* Ge3SiO8 (P2/m), neutral Si vacancy, 48-atom cell: GGA-PBE (remark: doubtful: the moment doesn't fit the electron count, so bands are partly filled on this k-mesh) total magnetization of the cell 3.884 Bohr magnetons, maximum site-projected spin moment 0.318 Bohr magnetons
* rhombohedral C (No. 166), two-dimensional structure, 3 layers: rev-vdW-DF2 (remark: doubtful) work function Φ 4.44 eV [experimental value: C (P63/mmc): work function 4.8 eV (film, 7 layers, Kelvin probe force microscopy in ultra-high vacuum)]
* monoclinic Y4AsO4Cl (No. 10), N-on-O substitution (site 1 of 2), 12.5% N: r²SCAN computed E_LUMO − E_HOMO 0.000 eV
* orthorhombic MgZn3O4(010) slab (No. 38), 7.9 Å film: PET-OMat-S (machine-learned potential) surface energy 2.45 J/m²
* zinc-blende InP (F-43m), (110) surface, 10.4 Å film: GGA-PBEsol surface energy 0.69 J/m² [experimental value: surface energy 0.86 J/m² ((110) face, fracture surface energy)]
* In2AlP2Sb (P3m1), Se substituting for P (next to 1 Al and 3 In), 1 in 8: PBE+D4 substitutional energy 0.29 eV
* tetragonal GaPO4 (No. 82): GGA-PBEsol mean atomic volume 15.1 Å^3/atom [experimental value: GaPO4 (P3121): volume 12.60 Å³/atom (173 K, diffraction)]
* AuBe5-type LuCu5, Pt-on-Cu substitution (6-fold site), 1 in 20: r²SCAN+SOC N(E) within ~0.4 eV of EF 0.442 states/eV per atom
* trigonal ScGaAlN3(11-20) slab (No. 156), 9.7 Å film: HSE03 computed Eg^dir 2.787 eV
* rhombohedral In2AlGaO6 (No. 146): LDA formation energy from the elements -2.34 eV atom⁻¹
* rhombohedral Bi2Te3, two-dimensional structure, 2 layers: PBEsol+D3(BJ) ionization energy 5.17 eV [experimental value: Bi2Te3 (R-3m): ionisation energy 5.3 eV (photoemission threshold)]
* trigonal Si6Sn3GeC2 (No. 143): RPBE computed largest gap near EF 0.595 eV, computed E_LUMO − E_HOMO 0.595 eV
* rhombohedral CdHgSSe(11-20) slab (No. 160), 6.3 Å film: LDA ionization energy 5.69 eV
* WMoTe4 (Pmn21), sheet, 2 layers: PBE+D3(BJ) mean distance to the closest neighbouring atom 2.740 angstrom, z_max − z_min of the atomic positions 10.98 angstrom, average interlayer spacing 6.825 angstrom
* hexagonal WMoN2 (No. 194), S-on-N substitution, 1 in 16: GGA-PBE substitutional energy 2.01 eV
* delta-Al3Ni2(0001) slab, 14.7 Å film: GGA-PBE N(E) within ~0.2 eV of EF 0.267 states/eV per atom
* monoclinic AgIn (No. 12): GGA-PBE shortest interatomic contact 2.909 angstrom
* zinc blende BeS(110) slab (No. 216), 15.5 Å film: HSE06@PBE computed Eg^dir 4.340 eV
* orthorhombic TiCoCu2 (No. 47): GGA-PBE mean atomic volume 12.5 Å^3/atom
* PbSe, (001) surface slab, about 9 Å thick, with Ba for the outermost Pb: WC ionization energy 3.67 eV
* zinc blende GaSb: GGA-PBE lattice constant a 6.218 angstrom [experimental value: a = 6.09 Å (single crystal, 300 K)]
* monoclinic In3Ga2PAs4 (No. 8), neutral In-site vacancy (next to 3 As and 1 P), 30-atom cell, from the pure elements: GGA-PBE E_f 3.00 eV
* cubic RuGe(110) slab (No. 221), 8.6 Å film: r²SCAN (remark: doubtful: it includes the strain energy of another functional's geometry) surface energy 1.43 J/m²
* monoclinic VMnB8 (No. 10): GGA-PBE shortest interatomic contact 1.735 angstrom
* CdHg3Te4 (P-43m), As substituting for Te, 6.25% As: r²SCAN+rVV10 computed E_LUMO − E_HOMO 0.000 eV
* cubic Li3As (No. 221): RPBE N(E) within ~0.2 eV of EF 0.459 states/eV per atom
* tetragonal Ag3Al4 (No. 139), B-on-Al substitution (next to 4 Ag and 8 Al), 1 in 20: GGA-PBEsol substitutional energy 2.01 eV
* orthorhombic Cd2SnO4(010) slab (No. 55), 5.0 Å film: LDA (remark: doubtful: it includes the strain energy of another functional's geometry) surface energy 1.14 J/m²
* scheelite-type NaO4I(001) slab, 8.5 Å film: r²SCAN ionization energy 8.69 eV
* orthorhombic SnSi4CGe4 (No. 44): GGA-PBE mean atomic volume 20.6 Å^3/atom
* ZrSnSe3S, two-dimensional structure: GGA-PBEsol N(E) within ~0.4 eV of EF 0.182 states/eV per atom
* rhombohedral ZrC(11-20) slab (No. 160), 9.9 Å film: PET-MAD-S 1.6 (machine-learned potential) surface energy 2.42 J/m² [experimental value: ZrC (Fm-3m): mean surface energy 0.9 J/m²]